Calculated properties

Q: What does DFT-HSE06 give for monoclinic MgAg2GeTe4 (C2)?
A: The calculated Eg is 1.0 eV.

Task: estimate the HSE06@PBE result for monoclinic HfZr2S4Se2 (Cm).
Answer: calculated Eg 1.4 eV

Q: What does HSE06@PBE give for a (010) slab of orthorhombic MgZn2O3 (Imm2) (14.5-Å-thick slab)?
A: The calculated Eg is 3.4 eV.
In experiments on MgZn2O3 (alloy, P63mc), the band gap is 3.99 eV (film, optical transmission).

Task: estimate the DFT-PBE result for a (001) slab of monoclinic ordered TiGe0.5Si1.5 (P2/c) (4.3-Å-thick slab).
Answer: calculated Eg 0.0 eV

Q: What does DFT (LDA) give for a (11-20) slab of AlB2-type MgB2 (P6/mmm) (7.6-Å-thick slab)?
A: The calculated Eg is 0.0 eV.
Experiment gives bulk MgB2 (P6/mmm) a band gap of 0 eV (a metal, no gap).

Task: estimate the GLLB-SC result for monoclinic ordered W0.5Mo0.5Te2 (Cm).
Answer: calculated Eg 1.1 eV

Q: What does DFT-PBEsol give for La3AgAu3Sn4 (Cm)?
A: The calculated Eg is 0.0 eV.

Task: estimate the rSCAN result for a two-dimensional crystal of Al3BN4.
Answer: calculated Eg 3.5 eV

Task: estimate the DFT-PBE result for a (100) slab of monoclinic HfTi2 (C2/m) (21.2-Å-thick slab).
Answer: calculated Eg 0.0 eV

Task: estimate the DFT (LDA) result for NbOI2 (C2).
Answer: calculated Eg 0.6 eV
In the lab, NbOI2 (C2) shows an optical gap of 1.74 eV (nanostructure, 100 nm, optical absorption).

Task: estimate the revPBE result for orthorhombic ordered Hf0.4Zr0.6N (Immm).
Answer: calculated Eg 0.0 eV

Task: estimate the PBE+D3 result for monoclinic ordered PbSi0.5Ge0.5O3 (Cm) (remark: doubtful: so small a gap may close between the k-points).
Answer: calculated Eg 0.0 eV